[SevenNet-l3i5 (machine-learned potential)] Cd2MgS2Te (P3m1), +4.5% (0001) biaxial strain, out-of-plane dimension fixed: energy relative to the unstrained cell = 33.08 meV/atom, mean in-plane stress, positive in tension = 3.774 GPa
[rSCAN] C5Ta2Ti2W (P3m1): density of states within about 0.2 eV of the Fermi level = 0.485 states/eV per atom
[r2SCAN meta-GGA] Ge2Pt3Sn (P6/mmm) (remark: without LO-TO splitting): highest zone-center phonon frequency = 243 cm⁻¹
[r2SCAN meta-GGA] MgPd5 (P-62m): density = 10.18 g/cm³, mean distance to the nearest neighbour = 2.771 Å, lattice constant a = 4.813 Å, lattice constant c = 4.524 Å, mean distance from the Mg site to its 12 nearest neighbours = 2.780 Å
[MACE-MPA-0 (machine-learned potential)] Cu2S3SeSnZn (Cm): volume = 21.2 Å³ per atom
[MS1] ZrSb2 (P4/nmm): volume = 24.2 Å³ per atom [experiment: ZrSb2 (Pnnm): volume 24.13 Å³/atom (diffraction)]
[r2SCAN-L] r-BN (R3m), at 4.5 GPa: calculated smallest direct gap = 4.992 eV [experiment: BN (hexagonal (layered), P63/mmc): smallest direct gap 6.42 eV (film, 300 K, photocurrent excitation spectroscopy)]
[LAK] Ca2GaIO6 (R3): mean electron effective mass = 0.92 electron masses